DFT results

ordered Sn0.5Si1.5GeC [Cm], uniaxial strain ∥ [100]: -2% by PET-OMat-S (machine-learned potential) -> energy relative to the unstrained cell 4.511 meV/atom, uniaxial stress, positive in tension -4.233 GPa
Ta2NbC3 [Immm], +5.4% shear strain between [100] and [010] by DFT (PBE) -> mean distance to the nearest neighbour 2.234 Å, shortest distance from Ta to its first shell of neighbours 2.232 Å, longest distance from Ta to its first shell of neighbours 2.241 Å
ZrWGa6 intermetallic [C2/m], (010) in-plane biaxial strain of -1% by vdW-DF-cx -> density of states within about 0.2 eV of the Fermi level 0.381 states/eV per atom
ordered Hg0.5Zn0.5S [Cm], (010) in-plane biaxial strain of +1.5% by r2SCAN meta-GGA -> longest distance from S to its first shell of neighbours 2.576 Å, strain normal to the (010) plane -1.468 %
CCdSSi [P3m1], uniaxial strain ∥ [0001]: -1.5% by DFT (PBEsol) -> lattice constant a 3.344 Å, lattice constant c 6.312 Å, density 5.013 g/cm³, mean distance to the nearest neighbour 2.074 Å, shortest distance from C to its first shell of neighbours 1.981 Å, longest distance from C to its first shell of neighbours 2.176 Å
ordered WSe1.5S0.5, two-dimensional crystal, uniaxially strained by +3% along a shortest lattice vector by DFT (PBE) -> electron effective mass 0.32 electron masses
Se3TaTeW [P3m1] by PBE+D3(BJ) (remark: doubtful) -> Drude plasma energy (along c) 0.296 eV, resistivity times mean free path, ρλ (along c) 733.6 10⁻¹⁶ Ω m²
ordered Ge0.75Si0.25 [R3m], (0001) in-plane biaxial strain of -0.75% by GFN1-xTB (tight binding) (remark: without LO-TO splitting) -> highest zone-center phonon 330 cm⁻¹
In2GaP3 [P3m1], +0.75% uniaxial strain along [0001] by GLLB-SC -> hole mass (harmonic mean over directions) 0.202 m_e
FePd [P-6m2] by EAM (force field) -> volume 13.3 Å³ per atom
VW3 [Cmmm], +0.8% biaxial strain in the (010) plane by r2SCAN+SOC -> density of states within about 0.2 eV of the Fermi level 0.461 states/eV per atom, mean Fermi velocity 5.534 10⁵ m/s, energy relative to the unstrained cell 2.586 meV/atom, mean in-plane stress, positive in tension 3.402 GPa
α-Si3N4 [P31c], +1.6% biaxial strain in the (0001) plane by DFT-LDA -> volume 10.6 Å³ per atom; vs observed: unstrained Si3N4 (P31c): volume 10.49 Å³/atom (diffraction)
pyrite-type palladium disulfide [Pa-3] by DFT (PBEsol) (remark: without LO-TO splitting) -> highest zone-center phonon 432 cm⁻¹; vs observed: PdS2 (Pbca): highest zone-centre phonon 482 cm⁻¹ (film, 10 nm, polarized Raman)
CuAu-ordered copper indium ditelluride [P-4m2], at 2 GPa by PBEsol0 -> calculated band gap 1.09 eV; vs observed: CuInTe2 (I-42d) at ambient pressure: band gap 0.95 eV
HfN5Nb2TaZr [Imm2], +3.6% shear deformation between [001] and [100] by r2SCAN meta-GGA -> mean distance to the nearest neighbour 2.186 Å, shortest distance from N to its first shell of neighbours 2.149 Å, longest distance from N to its first shell of neighbours 2.382 Å
BF4ISr [F-43m] by LAK -> formation energy -2.99 eV per atom